{"compound": "MnFeCo5", "space_group": "P2/m", "method": "PBEsol", "remark": "doubtful", "volume [Å³/atom]": 10.3}
{"compound": "HfZr2TiN4", "space_group": "C2/m", "method": "PBEsol", "volume [Å³/atom]": 11.1}
{"compound": "TaTi4WRu6", "space_group": "Imm2", "method": "r2SCAN", "volume [Å³/atom]": 14.7}
{"compound": "CdO", "space_group": "Pm-3n", "method": "PBEsol", "volume [Å³/atom]": 20.0, "measured": "CdO (Fm-3m): volume 12.94 Å³/atom (diffraction)"}
{"compound": "Zr2Nb3Fe", "space_group": "R-3m", "method": "r2SCAN", "volume [Å³/atom]": 18.5}
{"compound": "TaTiVSnS8", "space_group": "P2/m", "method": "rev-vdW-DF2", "volume [Å³/atom]": 19.9}
{"compound": "Y3Ni2Ag3", "space_group": "P-62m", "method": "SevenNet-0 (machine-learned potential)", "volume [Å³/atom]": 20.5}
{"compound": "W4SeS7", "space_group": "Cm", "method": "rev-vdW-DF2", "volume [Å³/atom]": 18.3}
{"compound": "EuMgAl3", "space_group": "F222", "method": "SCAN+rVV10", "volume [Å³/atom]": 21.9}
{"compound": "ZrSiGe", "space_group": "Pm", "method": "AM05", "volume [Å³/atom]": 17.0}
{"compound": "Hf2TeSe7", "space_group": "Pm", "method": "HSE06", "volume [Å³/atom]": 25.5}
{"compound": "Ba2FeO2F2", "space_group": "I4/mmm", "method": "PBEsol", "volume [Å³/atom]": 15.7}
{"compound": "LiAgScAlSe4", "space_group": "I-4", "method": "r2SCANh", "volume [Å³/atom]": 25.3}
{"compound": "CoInSn", "space_group": "P4/mbm", "method": "r2SCAN", "volume [Å³/atom]": 18.4}
{"compound": "BaSrBiAt", "space_group": "R3m", "method": "r2SCAN", "volume [Å³/atom]": 45.8}
{"compound": "Sc3RuAg2", "space_group": "P4/mmm", "method": "r2SCAN", "volume [Å³/atom]": 18.7}
{"compound": "HfSn3S8", "space_group": "R-3m", "method": "r2SCAN", "volume [Å³/atom]": 23.6}
{"compound": "SrSnS2F", "space_group": "P4/nmm", "method": "PBEsol", "volume [Å³/atom]": 20.8}
{"compound": "RuNi2Cu3", "space_group": "Pm", "method": "PET-OMat-S (machine-learned potential)", "volume [Å³/atom]": 11.9}
{"compound": "Sn2O3", "space_group": "C2/m", "method": "r2SCAN+D3(BJ)-ATM", "volume [Å³/atom]": 15.9}
{"compound": "InGa4AsSb4", "space_group": "R3m", "method": "PBEsol", "volume [Å³/atom]": 28.5}
{"compound": "Rb2CdSnCl6", "space_group": "R-3", "method": "PBEsol", "volume [Å³/atom]": 29.5}
{"compound": "Zn5S3Se2", "space_group": "Immm", "method": "r2SCAN", "volume [Å³/atom]": 17.2}
{"compound": "In4GaAs4Sb", "space_group": "Cm", "method": "r2SCAN+D3(BJ)-ATM", "volume [Å³/atom]": 28.1}